Calculations on a film with its surfaces parallel to the (001) planes of chromium (ca. 10 Å thick, outermost chromium exchanged for manganese) with GGA-PBEsol (remark: doubtful) yield a net magnetic moment μ of 0.77 μ_B/atom.
Calculations on B1 cadmium selenide with LDA (remark: doubtful) yield an average DOS within approximately ±0.2 eV of the Fermi level of 0.228 states/eV per atom.
With r2SCAN+rVV10, we obtain for the (010) surface of VWSi4 in Cmmm (11.7 Å film) a calculated bandgap of 0.00 eV.
Calculations on the (001) surface of rock salt magnesium oxide (film 10.4 angstroms in thickness) with LDA yield a VBM depth below vacuum of 5.51 eV. In the lab, MgO (Fm-3m) shows an ionisation energy of 9.1 eV (UPS).
With GGA-PBEsol, we obtain for the (001) surface of iridium monosilicide in P213 (film 7.1 angstroms in thickness) a γ_surf of 1.59 J/m².
Calculations on the neutral S_{i} defect in ordered WS0.25Se1.75 in P3m1 (36-atom supercell, referenced to the pure elements) with optB88-vdW (remark: doubtful: it includes the strain energy of another functional's geometry) yield an E_form of 1.61 eV.
With WC, we obtain for Hf4CN3 in Pm-3m a formation energy referenced to the Fm-3m phases of HfN and HfC of -38.73 meV/atom.
Calculations on the Sn_{Pb} defect (next to 2 S and 4 Se) in ordered PbS0.5Se0.5 in P4mm (1-in-16 replacement) with GGA-PBEsol yield an a-axis length of 4.242 Å, a cell length c of 6.014 Å, a mean dopant–neighbour distance over the 6 closest atoms of 2.969 Å and a relative change in volume per atom of -0.203 %.
With MACE-MPA-0 (machine-learned potential), we obtain for the (110) surface of zinc blende indium antimonide in F-43m (film 18.8 angstroms in thickness) a γ_surf of 0.41 J/m².
With GGA-PBEsol, we obtain for a 2D form of vanadium(III) chloride a WF of 5.61 eV.
With PBE+D3(BJ), we obtain for a 2D form of lithium hydroxide in P4/nmm (4 ML) a calculated bandgap of 3.88 eV.
Calculations on a sheet of InGaS2 in R3m (2 layers) with PBE+D3(BJ) (remark: doubtful) yield a VBM depth below vacuum of 5.70 eV.
With PBE+D3(BJ), we obtain for the (010) surface of Be1 Hg1 Te3 Zn1 in Cm (film 4.3 angstroms in thickness) an electron affinity of 3.22 eV.
Calculations on Bi3 O4 Sc1 Se2 in Amm2 with HSE (remark: doubtful: it includes the strain energy of another functional's geometry) yield a formation energy referenced to the I4/mmm phases of Bi2O2Se and Sc2O2Se of 28.25 meV/atom.
Calculations on the neutral Sn_{Si} defect (site 9 of 9) in ordered Sn0.1Si0.9 in Cm (Si-rich environment, 30 atoms per supercell) with r2SCAN+rVV10 yield an E_form of -0.30 eV.
With LDA, we obtain for the neutral Vac_{Al} defect in Al1 Cd1 In1 O4 in R3m (28-atom supercell, referenced to the pure elements) (remark: doubtful: it includes the strain energy of another functional's geometry) an E_form of 12.16 eV.
Calculations on the (110) surface of zinc blende ZnS (film 15.1 angstroms in thickness) with LDA yield a VBM depth below vacuum of 6.05 eV. As measured, the (110) surface of ZnS (F-43m) has an ionisation energy of 7.5 eV ((110) face, photoemission).
With HSE06@PBE, we obtain for GaAlSb2 in P-4m2 a calculated bandgap of 1.29 eV.
Calculations on the neutral Vac_{Si} defect (next to 3 Nb, 5 Si and 2 W) in Nb1 Si4 W1 in Cmmm (36-atom supercell, referenced to the pure elements) with GGA-PBEsol yield an E_form of 3.42 eV.
With RPBE, we obtain for the (11-20) surface of Sn2GeSi in R3m (6.5 Å film, hydrogen-capped) a calculated bandgap of 1.24 eV.
With revPBE, we obtain for a neutral Pd-on-Se antisite in PdSe2 in Pa-3 (24-atom cell) an average DOS within approximately ±0.4 eV of the Fermi level of 0.586 states/eV per atom.
Calculations on a neutral O interstitial in HfRuP in P31m (27-atom cell) with r²SCAN yield a maximum host-atom displacement of 0.750 Å.
Calculations on the (11-20) surface of Mg2 O3 Zn1 in P-3m1 (film 7.5 angstroms in thickness) with PBE+D3 yield a VBM depth below vacuum of 4.57 eV.
Calculations on wurtzite zinc telluride in P63mc with HSE yield a calculated bandgap of 2.05 eV. Measurements on ZnTe (P63mc) find a band gap of 2.3 eV (nanostructure, micro-photoluminescence of single nanowires at room temperature).